Calculated properties

At the PBE+D3 level, rutile (titanium(IV) oxide) shows a mean atomic volume of 10 A^3/atom. As measured, TiO2 (P42/mnm) has a volume of 10.41 Å³/atom (diffraction).